Simulation summary

Cd4HgSe6Zn in P3m1, trigonal was studied in MACE-MPA-0 (machine-learned potential), where its volume equals 29.3 Å3/atom.
Within HSE, WC-type molybdenum mononitride in P-6m2, hexagonal is found to have a volume of 9.8 Å3/atom. As measured, MoN (P63mc) has a volume of 10.01 Å³/atom (diffraction).